Simulation summary

GGA-PBEsol predicts that Y substituting for Zr in ZrTi2 in P6/mmm (8.33% Y) has a cell length a of 4.659 Å, a c-axis length of 2.990 Å, an average bond length at the dopant site (14 nearest neighbors) of 3.103 Å and a relative change in mean atomic volume of 0.810 %.
r²SCAN gives an O-for-C substitution in TaZr2C in #194 (12.5% O) a cell length a of 3.216 Å, a c-axis length of 15.48 Å, an average bond length at the dopant site (6 nearest neighbors) of 2.306 Å and a relative change in mean atomic volume of -0.177 %.
rev-vdW-DF2 predicts that FeOCl in Pmmn has a cell length a of 3.256 Å, a b lattice parameter of 3.726 Å, a c-axis length of 7.766 Å, a density ρ of 3.782 g/cc, an average nearest-neighbor distance of 2.046 Å and an average layer-to-layer distance of 7.766 Å. Experimentally, FeOCl (Pmmn) has a = 3.79 Å (on the paper's own axes) and a density of 3.606 g/cm³ (single crystal, X-ray density).
GGA-PBE predicts that FeB4 in Pnnm has a cell length a of 4.521 Å, a b lattice parameter of 5.282 Å and a c-axis length of 3.006 Å. When it is measured, a = 4.579, b = 5.298, c = 2.999 Å (diffraction, on the paper's own axes).
GGA-PBEsol predicts that a Si-for-P substitution in PbTlPS4 in #62 (1 in 4) has a cell length a of 12.49 Å, a b lattice parameter of 6.298 Å, a c-axis length of 8.705 Å, an average bond length at the dopant site (4 nearest neighbors) of 2.130 Å and a relative change in mean atomic volume of -0.235 %.
GGA-PBEsol predicts that AgCuS (copper silver sulfide) in #63 has a cell length a of 3.916 Å, a b lattice parameter of 6.753 Å, a c-axis length of 8.056 Å, a density ρ of 6.344 g/cc, an average nearest-neighbor distance of 2.304 Å and a minimum nearest-neighbour distance of 2.250 Å. When AgCuS (Cmcm) is measured, a = 4.06, b = 6.66, c = 7.99 Å (diffraction, on the paper's own axes) and the density is 6.26 g/cm³ (stromeyerite).
GGA-PBEsol gives Hg5CdS5Se in #156 a cell length a of 4.188 Å and a c-axis length of 20.52 Å.
GGA-PBE gives an atomically thin sheet of SnGeTe2 a cell length a of 4.388 Å, a b lattice parameter of 4.599 Å, an average nearest-neighbor distance of 2.824 Å, an out-of-plane distance between the outermost atoms of 3.055 Å and a Te–neighbour distance averaged over the 3 closest atoms of 2.927 Å.
GGA-PBE predicts that TaTi2ScO8 in #82 has a cell length a of 4.925 Å, a c-axis length of 10.47 Å, a density ρ of 5.882 g/cc, an average nearest-neighbor distance of 1.899 Å and a Ti–neighbour distance averaged over the 4 closest atoms of 1.860 Å.
GGA-PBEsol gives a Cl-for-O substitution (4-fold site) in Ti2PbSrO6 in #99 (16.7% Cl) a cell length a of 5.493 Å, a c-axis length of 5.100 Å, an average distance from the impurity site to its closest neighbour of 2.375 Å and a relative change in mean atomic volume of 26.95 %.
r²SCAN gives MoHf3N2 in #5 a cell length a of 6.221 Å, a b lattice parameter of 9.113 Å, a c-axis length of 4.263 Å, a density ρ of 12.44 g/cc, an average nearest-neighbor distance of 2.138 Å and a Hf–neighbour distance averaged over the 3 closest atoms of 2.201 Å.
GGA-PBEsol gives ZnMn in #221 a cell length a of 2.936 Å, a density ρ of 7.893 g/cc, an average nearest-neighbor distance of 2.543 Å and a minimum nearest-neighbour distance of 2.543 Å. Experiment gives ZnMn (Pm-3m) a = 3.07 Å (diffraction).